First-principles data

TaSi$_4$C$_5$ in No. 44 was studied in MACE-MPA-0 (machine-learned potential), where its cell volume per atom equals 11.3 Å³/atom. Within PBE, V$_2$In$_2$O$_3$S$_3$ in No. 5 ((010)-layered antiferromagnetic order) is found to have a magnetization M of 0.00 Bohr magnetons per atom. ZnPbO$_2$ in No. 129 was studied in rev-vdW-DF2, where its calculated density equals 7.837 g/cc, its mean distance to the closest neighbouring atom equals 2.112 Å, its length of lattice vector a equals 3.943 Å, its lattice constant c equals 8.303 Å and its mean distance between the zinc site and the 4 closest atoms equals 2.040 Å. Within MACE-MPA-0 (machine-learned potential), Ni$_4$PtCoFe$_2$ in No. 25 is found to have a cell volume per atom of 11.9 Å³/atom. FeCs$_4$O$_3$ in No. 2 was studied in PBE+U, where its largest local spin magnetic moment μ$_{spin}$ equals 3.660 Bohr magnetons. Within LDA, ZnSnGe2O4 in I4mm is found to have an enthalpy of formation of -1.34 eV atom⁻¹. Within PBE+D3(BJ), HfSSe in No. 156 ((0001) plane strained biaxially by +3%) is found to have a cell volume per atom of 23.9 Å³/atom. 4H-zinc(II) selenide was studied in r2SCAN, where its calculated density equals 5.262 g/cc, its mean distance to the closest neighbouring atom equals 2.453 Å, its length of lattice vector a equals 4.005 Å, its lattice constant c equals 13.12 Å and its mean distance between the selenium site and the 4 closest atoms equals 2.455 Å. Measurements on ZnSe (F-43m) find a density of 5.27 g/cm³ (300 K). Within r2SCAN, magnesium sulphide in No. 156 ((0001) plane strained biaxially by +1%) is found to have a strain energy of 1.537 meV/atom and a mean in-plane stress σ$_∥$ (positive = tensile) of 1.074 GPa. PbTaCSn in No. 156 was studied in PET-OMat-S (machine-learned potential), where its VRH shear modulus G equals 12.81 GPa, its Hill Young's modulus E$_H$ equals 35.93 GPa, its elastic stiffness constant C$_{11}$ equals 115.5 GPa, its elastic stiffness constant C$_{12}$ equals 61.06 GPa, its elastic stiffness constant C$_{13}$ equals 35.18 GPa and its elastic stiffness constant C$_{33}$ equals 78.85 GPa. C15 Au$_2$Na (-1.5% biaxial strain in (001), no Poisson relaxation) was studied in PET-MAD-S 1.6 (machine-learned potential) (remark: without LO-TO splitting), where its highest Γ-point phonon frequency equals 214 cm⁻¹. Within PBEsol, orthorhombic tridymite (SiO2) in C2221 (+0.75% biaxial strain in the (001) plane) is found to have a maximum first-shell bond length around silicon of 1.621 Å and an out-of-plane strain normal to (001) of 0.070 %. Within vdW-DF-cx, Ga$_2$NAs in No. 8 is found to have a cell volume per atom of 17.1 Å³/atom. Within PW91, MgZnAl4O8 in F-43m is found to have an enthalpy of formation of -2.98 eV atom⁻¹. Within PBE, Ni$_2$Nb$_3$TaC in No. 227 is found to have a length of lattice vector a of 11.72 Å. Within PBEsol, FePt4Co3 in P-4m2 (-0.75% biaxial strain in the (001) plane) is found to have a cell volume per atom of 12.9 Å³/atom. AlSc6InN8 in C2/m was studied in WC, where its harmonic average of the effective mass of holes over crystal directions equals 0.359 mₑ. Within PBEsol, FeMnSr$_2$O$_6$ in No. 123 ((001) plane strained biaxially by -0.75%) is found to have a magnetization M of 0.65 Bohr magnetons per atom. Within PBEsol, D022 niobium trialuminide (under 3 GPa pressure) is found to have a calculated band gap of 0.00 eV. In experiments on NbAl3 (phase not stated) at ambient pressure, the band gap is 0 eV (metallic, no gap). Within MACE-MPA-0 (machine-learned potential), PdCs$_2$I$_6$ in No. 139 is found to have a cell volume per atom of 45.0 Å³/atom. Hf$_2$CaSrO$_6$ in No. 123 was studied in PBE, where its calculated density equals 6.895 g/cc, its mean distance to the closest neighbouring atom equals 2.225 Å, its length of lattice vector a equals 4.120 Å, its lattice constant c equals 8.239 Å and its mean distance between the calcium site and the 12 closest atoms equals 2.898 Å. wurtzite aluminium phosphide in No. 186 was studied in PBEsol, where its calculated E$_g$^dir equals 2.265 eV. Experimentally, AlP (F-43m) has a smallest direct gap of 3.62 eV. Within PET-MAD-S 1.6+D3(BJ) (machine-learned potential), willemite-II silicon nitride in No. 220 is found to have a cell volume per atom of 9.5 Å³/atom. When Si3N4 (P63/m) is measured, the volume is 10.39 Å³/atom (200 K, diffraction). monoclinic HfO2 in P21/c (-0.5% biaxial strain in the (100) plane) was studied in MACE-MPA-0 (machine-learned potential), where its strain energy equals 0.740 meV/atom and its mean in-plane stress σ$_∥$ (positive = tensile) equals -2.032 GPa. Within PBEsol, Al$_3$GaZn$_2$O$_8$ in No. 8 ((100) plane strained biaxially by +1.6%) is found to have a cell volume per atom of 10.3 Å³/atom. Within PBEsol, Mg4SSeTe2 in No. 111 is found to have a low-frequency dielectric constant of 7.7. Within PBE+D3(BJ), Na$_2$K$_2$OBr$_2$ in No. 139 is found to have a calculated E$_g$^dir of 1.190 eV. cesium chloride in No. 221 ((110) plane strained biaxially by -4.5%) was studied in MS2, where its strain energy equals 21.07 meV/atom and its mean in-plane stress σ$_∥$ (positive = tensile) equals -2.197 GPa. Within LDA, NbRuO$_4$ in No. 65 (uniaxial strain ε = +3.6% along [100]) is found to have a calculated band gap of 0.00 eV. Within r2SCAN, a sheet of SnBiSbTe4 (+2% biaxial strain in its plane) is found to have an ionization energy of 5.22 eV. La3YFe4O12 in Im-3m was studied in PBEsol, where its cell volume per atom equals 10.9 Å³/atom. VZrHf$_2$ in No. 44 (+1% biaxial strain in (001), no Poisson relaxation) was studied in PBEsol, where its DOS within ~0.2 eV of E$_F$ equals 1.391 states/eV per atom, its mean Fermi velocity ⟨v$_F$⟩ equals 2.190 10⁵ m/s, its spin polarization around the Fermi energy equals -35.86 % and its largest local spin magnetic moment μ$_{spin}$ equals 1.967 Bohr magnetons.